First-principles data

* Li₃As (space group P6₃/mmc, no. 194), (0001) surface plane, 11.7-Å-thick slab: HSE06 calculated minimum direct band gap 1.914 eV
* SnO₂ (space group P3̄m1, no. 164), isolated sheet, 3 monolayers: r2SCAN+D3(BJ) calculated minimum direct band gap 3.101 eV [measured: SnO2 (P42/mnm): band gap 3.6 eV (n-type)]
* TiLiCsF₆ (space group P312, no. 149), (112̄0) surface plane, 10.6-Å-thick slab: N12-SX calculated minimum direct band gap 4.344 eV
* ZrIn₂I₆ (space group R3̄, no. 148), isolated sheet, 4 monolayers: HISS calculated minimum direct band gap 2.233 eV
* InAuTe₂ (space group I4̄2m, no. 121): HSE06 calculated minimum direct band gap 1.900 eV
* RbH₂OF (space group Pnma, no. 62), (010) surface plane, 4.1-Å-thick slab: HSE06 (remark: doubtful: the cells may differ in a second way, such as a distortion that only some of them made, so their differences needn't come from the stated change) calculated minimum direct band gap 6.580 eV
* rock-salt KBr (space group Fm-3m), (001) surface, 19.7 Å film: GW (G0W0 from r2SCAN) (remark: doubtful) calculated minimum direct band gap 7.387 eV [measured: bulk KBr (rock-salt, Fm-3m): band gap 7.5 eV (approximate)]
* ordered HgS₀.₆Se₀.₄ (space group C2, no. 5), (100) surface plane, 4.7-Å-thick slab: PBEsol calculated minimum direct band gap 2.185 eV
* t-NbLaO₄: r2SCAN calculated minimum direct band gap 4.756 eV [measured: NbLaO4 (monoclinic fergusonite, C2/c): band gap 4.35 eV (powder, UV-vis diffuse reflectance)]
* AlRbSbH (space group R3m, no. 160), (112̄0) surface plane, 4.4-Å-thick slab: LDA calculated minimum direct band gap 1.693 eV
* Ca₄O₃F₂ (space group C2/m, no. 12): HSE06 calculated minimum direct band gap 5.646 eV
* AlCdCuTe₃ (space group Cm, no. 8), (010) surface plane, 4.3-Å-thick slab: HSE06 calculated minimum direct band gap 2.619 eV